Calculated properties

[PBE+D3(BJ)] ordered Bi2Te0.5S1.5Se (space group P2/m, #10): CBM effective mass = 0.16 mₑ
[r2SCAN meta-GGA] breithauptite (nickel monoantimonide), (11-20) slab, 7.8 Å thick film: vacuum work function = 4.81 eV
[DFT-LDA] Pt3Ni5Si8 (space group Cm, #8), neutral Vac_Si (site 2 of 6), 32-atom supercell, elemental reference states (remark: doubtful: it includes the strain energy of another functional's geometry): E_form = 2.38 eV
[DFT (PBE)] ordered In0.5Ga0.25Al0.25As0.75P0.25 (space group Pmm2, #25): calculated VBM–CBM gap = 0.26 eV
[r2SCAN meta-GGA] InAlGaSe2S, two-dimensional crystal (remark: doubtful): E_vac − E_CBM = 3.71 eV
[DFT (PBEsol)] Hf2Mo2CN (space group Cmmm, #65): cell volume per atom = 13.7 Å³ per atom
[SCAN] MnP-type platinum monogermanide, (001) slab, 12.2 Å thick film: density of states within about 0.2 eV of the Fermi energy = 0.311 states/eV per atom
[DFT (PBEsol)] α-SnS (space group Pnma), (010) surface, 10.1 Å film (remark: doubtful: this method may have relaxed the cell to another structure than the given one): ionisation energy = 4.96 eV; vs expt.: SnS (Pnma): ionisation energy 4.71 eV (single crystal, 300 K, XPS)
[DFT (PBE)] Ti4Al2CN (space group P-3m1), (10-10) surface, 5.3 Å film: mean nearest-neighbor separation = 2.218 Å, geometric slab thickness excluding atomic radii = 5.889 Å, closest atom–atom distance = 2.013 Å
[PBE+D3(BJ)] ordered Cd0.5Zn0.5Se0.5Te0.5 (space group P3m1, #156), (11-20) slab, 4.4 Å thick film: calculated direct gap E_g,dir = 2.359 eV
[WC] MgZnTe2 (space group P3m1), As substituting for Te (site 5 of 6), 16.7% As (remark: doubtful): cell spin magnetic moment = 0.137 μB, highest spin moment of any atom = 0.044 μB
[DFT (PBEsol)] Li9PN2 (space group R-3m, #166): CBM effective mass = 0.36 mₑ
[DFT (PBEsol)] 6H-zinc monosulfide, neutral Vac_Zn (site 3 of 3), Zn-rich limit, 36-atom supercell: E_form = 4.09 eV
[PBEsol+D3(BJ)] Ga2AsBi (space group P3m1, #156) (remark: doubtful: it includes the strain energy of another functional's geometry): ΔE_f = 0.04 eV per atom
[DFT (PBE)] YNbSi4 (space group Amm2), (010) surface, 5.5 Å film: surface energy γ = 1.64 J m⁻²
[BKS (force field)] α-quartz SiO2 (space group P3221): cell volume per atom = 12.7 Å³ per atom; vs expt.: volume 12.57 Å³/atom (diffraction)